{"compound": "C₃HfTaW", "space_group": "#44", "method": "PBE", "enthalpy of formation [eV atom⁻¹]": -0.52}
{"compound": "AsMgNa", "space_group": "#129", "method": "HSE06@PBE", "computed smallest direct gap [eV]": 1.726}
{"compound": "La3InSi", "space_group": "Pm-3m", "method": "PBE", "ρ_calc [g/cm3]": 5.024, "mean nearest-neighbor separation [Å]": 3.085, "a-axis length [Å]": 5.698, "⟨d⟩ from the Si site to its 6 NNs [Å]": 2.849}
{"compound": "CdMg₂O₆Zn₃", "space_group": "#156", "system": "(112̄0) biaxial strain, ε = +2%", "method": "PBEsol+D3", "CBM effective mass [m_e]": 0.23}
{"compound": "MnB2", "space_group": "P6/mmm", "system": "-1.6% biaxial strain in the (0001) plane", "method": "PET-OMat-S (machine-learned potential)", "strain-induced change in total energy [meV per atom]": 8.578, "direction-averaged in-plane stress σip (positive for tension) [GPa]": -11.36}
{"compound": "Ba₂Fe₃LaO₉", "space_group": "#164", "system": "-1% strain applied along the [112̄0] axis", "method": "LDA", "volume per atom [Å³/atom]": 11.2}
{"compound": "Ba2ZrTiO6", "space_group": "Fm-3m", "system": "+0.5% uniaxial strain along [110]", "method": "r2SCAN", "CBM effective mass [m_e]": 0.67}
{"compound": "Ba₃O₉Ti₂Zr", "space_group": "#65", "system": "-2.4% (001) biaxial strain, out-of-plane dimension fixed", "method": "r2SCAN", "remark": "doubtful", "hole effective mass mh* harmonically averaged over directions [m_e]": 1.269, "strain-induced change in total energy [meV per atom]": 22.95}
{"compound": "ordered Sc₀.₅In₀.₅N", "space_group": "#123", "method": "PBEsol", "CBM effective mass [m_e]": 0.11}
{"compound": "In2GaP3", "space_group": "P3m1", "system": "+2.4% shear strain between [1-100] and [11-20]", "method": "GW (G₀W₀@PBE)", "computed smallest direct gap [eV]": 1.075}
{"compound": "B₂O₆PbSn", "space_group": "#148", "method": "MACE-MPA-0 (machine-learned potential)", "volume per atom [Å³/atom]": 12.5}
{"compound": "Hg2SeTe", "space_group": "R3m", "method": "Stillinger-Weber (force field)", "remark": "without LO-TO splitting", "ω_max(Γ) [cm⁻¹]": 206}
{"compound": "LaFeO2S", "space_group": "P4/mmm", "method": "PBEsol", "net magnetic moment μ [Bohr magnetons per atom]": 0.65}
{"compound": "Al3B5N8", "space_group": "Pmm2", "method": "r2SCAN", "remark": "doubtful", "hole effective mass mh* harmonically averaged over directions [m_e]": 1.091}
{"compound": "Al₂InP₃", "space_group": "#44", "method": "GFN1-xTB (tight binding)", "volume per atom [Å³/atom]": 23.0}
{"compound": "Mg4SSeTe2", "space_group": "Pmm2", "method": "PBEsol", "volume per atom [Å³/atom]": 28.5}
{"compound": "ordered W₀.₅Mo₀.₅Se₂", "system": "nanosheet", "method": "LAK", "conduction band minimum below the vacuum level [eV]": 3.62}
{"compound": "TlBiS2", "space_group": "R-3m", "system": "-3.6% uniaxial strain along [11-20], other dimensions held", "method": "LDA", "lowest zone-centre optic mode frequency (negative when imaginary) [cm⁻¹]": 52.57}
{"compound": "BiIn₂SbTe₆", "space_group": "#160", "system": "(001) biaxial strain, ε = +2%", "method": "PBE+D3(BJ)", "remark": "doubtful: the gap is so narrow that the bands may be crossed or inverted", "computed band-gap energy [eV]": 0.02}
{"compound": "AlAsCo₂Gd₂", "space_group": "#99", "method": "PBE", "electronic DOS in a window of about ±0.2 eV centered on the Fermi energy [states/eV per atom]": 0.812, "spin polarization near the Fermi level [%]": -14.81, "largest single-site spin moment (m_max) [μ_B]": 6.876}
{"compound": "CaCl₂ (calcium chloride)", "system": "nanosheet, uniaxial ΔL/L0 = -1.5% along the in-plane direction orthogonal to a shortest lattice vector", "method": "HSE06@PBE", "ionization potential [eV]": 9.21}
{"compound": "NbSi₄TaTi₂", "space_group": "#47", "system": "(010) biaxial strain, ε = +0.8%", "method": "rSCAN", "remark": "doubtful: the k-mesh, or the interpolation on it, may be too coarse", "electronic DOS in a window of about ±0.2 eV centered on the Fermi energy [states/eV per atom]": 0.471}
{"compound": "PbSe₅Zn₄", "space_group": "#139", "system": "at 3 GPa", "method": "PBE", "a-axis length [Å]": 3.938, "c-axis lattice parameter [Å]": 26.87, "ρ_calc [g/cm3]": 6.882, "mean nearest-neighbor separation [Å]": 2.602, "shortest Pb–neighbor distance in the first coordination shell [Å]": 2.785, "maximum first-shell Pb–neighbour separation r_max [Å]": 2.906}
{"compound": "AuCuSn₂", "space_group": "#164", "system": "(0001) biaxial strain, ε = +1%", "method": "PBEsol", "a-axis length [Å]": 4.273, "c-axis lattice parameter [Å]": 15.68, "ρ_calc [g/cm3]": 10.00, "mean nearest-neighbor separation [Å]": 2.662, "shortest Au–neighbor distance in the first coordination shell [Å]": 2.594, "maximum first-shell Au–neighbour separation r_max [Å]": 2.846}
{"compound": "CGe₂Si₂Sn", "space_group": "#44", "system": "(001) biaxial strain, ε = +2%", "method": "PBEsol", "strain-induced change in total energy [meV per atom]": 6.355, "direction-averaged in-plane stress σip (positive for tension) [GPa]": 2.620}
{"compound": "Co₅Y", "space_group": "#191", "system": "under uniaxial strain of -2.25% in the [0001] direction, other dimensions fixed", "method": "PBEsol", "net magnetic moment μ [Bohr magnetons per atom]": 1.13, "measured": "unstrained Co5Y (P6/mmm): saturation moment per atom 1.383 μB (low-temperature magnetization)"}
{"compound": "B₂F₈LiNa", "space_group": "#38", "system": "+1% (010) biaxial strain, out-of-plane dimension fixed", "method": "HSE06@PBE", "computed smallest direct gap [eV]": 10.60}
{"compound": "BrClN₂Th₂", "space_group": "#11", "system": "(001) biaxial strain, ε = -1.5%", "method": "r2SCAN+rVV10", "volume per atom [Å³/atom]": 19.7}
{"compound": "Ga₃N₂P₂Sb", "space_group": "#6", "system": "at 20 GPa", "method": "PBEsol", "a-axis length [Å]": 5.627, "cell parameter along the b axis [Å]": 3.191, "c-axis lattice parameter [Å]": 5.912, "ρ_calc [g/cm3]": 6.588, "mean nearest-neighbor separation [Å]": 2.038}
{"compound": "PdPtSi₂", "space_group": "#11", "system": "-1% strain applied along the [010] axis", "method": "PET-OMat-S (machine-learned potential)", "volume per atom [Å³/atom]": 15.2}
{"compound": "Pb2ZrTiO6", "space_group": "P4mm", "method": "LDA", "CBM effective mass [m_e]": 0.80}
{"compound": "ordered Si₀.₅Ge₀.₅", "space_group": "#160", "system": "(112̄0) biaxial strain, ε = -1%", "method": "PBEsol", "strain-induced change in total energy [meV per atom]": 2.577, "direction-averaged in-plane stress σip (positive for tension) [GPa]": -1.881}